Calculated properties

NbMo3ReSn (space group Cmcm) by r²SCAN -> density 10.85 g/cm³, cohesive energy E_c 5.69 eV/atom, DOS(E_F) 0.836 per eV per atom
PdP2 (space group C2/c), (100) surface by RPBE -> RPBE adsorption energy of H -0.75 eV, RPBE adsorption energy of S 0.03 eV, difference in energy of adsorption (H minus S) at the GGA-RPBE level -0.78 eV
8 µm of 2H-Al2GaInN4, doped to 2e15 cm⁻³ by PBE bands corrected to HSE06 with PBE electron-phonon scattering, in energy-diffusion and device equations -> V_BD 2160 V, critical field E_c 2.85 MV/cm
Na2UP2 (space group P-3m1) by r²SCAN (remark: the magnetic order is undecided) -> maximum atomic magnetic moment μ_max 2.06 μB, spontaneous magnetization 0.20 T, abs((N_↑ − N_↓)/(N_↑ + N_↓)) at E_F 100 %, energy by which FM order is favored over the best competing order 0.0 meV per magnetic atom
HgIn2Se4 (space group I-42m) by derived from a search for surface states (r2SCAN) -> E_g(surface)/E_g(bulk) with the same functional 90 %
Si: the Si(001) surface with 1 B and 3 Ge added, and 1 Si removed, structure f226e4 by our DFT code (PBEsol) -> relative energy (starting structure = 0) 0.95 eV
Na4Zn2Sn3O10 (space group Cm) by r²SCAN -> calculated minimum direct energy gap 2.64 eV
CsCu2ScBr6 (space group P-1) by r2SCAN+rVV10 -> V/N 30.1 Å³ per atom
CsPt2Sn2 (space group I4/mmm) by GGA-PBE -> density 8.28 g/cm³, cohesive energy E_c 4.02 eV/atom, DOS(E_F) 0.55 per eV per atom
Pb7HgI16 (space group C2/m) by rev-vdW-DF2 -> density 6.07 g/cm³, decomposition energy (negative if stable) 9 meV/atom
rock-salt HgO (space group Fm-3m) by GGA-PBE -> V/N 14.9 Å³ per atom [observed: HgO (Imm2): volume = 16.13 Å³/atom (diffraction)]
20 um 3C-BP with 2E15/cm3 doping by Quantum ESPRESSO (PBE) -> V_BD 489 V, electron drift velocity at breakdown 1.34 10⁷ cm/s, threshold energy for hole-initiated impact ionization 2.90 eV